## hexagonal zirconium monoxide in P-62m, No. 189
PET-MAD-S 1.6 (machine-learned potential) results
remark: without LO-TO splitting
highest optical phonon frequency at Γ: 552 cm-1

## InAsS4 in I-4, No. 82
GGA-PBEsol results
formation energy per atom: -0.2 eV/atom

## LaAgOSe in P4/nmm, No. 129, +2% strain along the [001] axis, no transverse cell relaxation
GGA-PBEsol results
remark: without LO-TO splitting
highest optical phonon frequency at Γ: 426 cm-1

## CaPt2GaSi in I4mm, No. 107
LAK results
formation energy per atom: -0.9 eV/atom

## Sr2Pt2Al in Immm, No. 71, in the Sr2Pt2Sn lattice
DFT-LDA results
density of states within about 0.2 eV of the Fermi energy: 0.450 states/eV per atom

## Ba2Cu2STeSe in Cm, No. 8, (001) in-plane biaxial strain of +1%
r²SCAN results
total energy per atom referenced to zero strain: 1.081 meV per atom
mean in-plane normal stress in the tension-positive convention: 0.650 GPa

## lithium hexafluorogermanate in P-31m, No. 162
HSE results
remark: doubtful: it includes the strain energy of another functional's geometry
formation energy per atom: -2.8 eV/atom

## D1a MoNi4, (001) in-plane biaxial strain of -3%
HISS results
theoretical E_g: 0.0 eV
measured: unstrained MoNi4 (I4/m): band gap 0 eV (metallic, no gap)

## Ca4Ir2PdPtZn2 in Cm, No. 8
r²SCAN results
theoretical E_g: 0.0 eV

## Mg5S4Te in R3m, No. 160
GGA-PBEsol results
remark: doubtful
low-frequency dielectric constant: 7

## CsCl-type RuSi in Pm-3m, +1.12% shear strain between [110] and [001]
AM05 results
density of states within about 0.2 eV of the Fermi energy: 0.110 states/eV per atom
total energy per atom referenced to zero strain: 0.443 meV per atom
tangential stress: 1.072 GPa

## MnFeNiGa in F-43m, No. 216
PBEsol+SOC results
magnetization M: 1.0 μ_B/atom
measured: saturation moment per atom 0.8625 μB (5 K, SQUID magnetometry)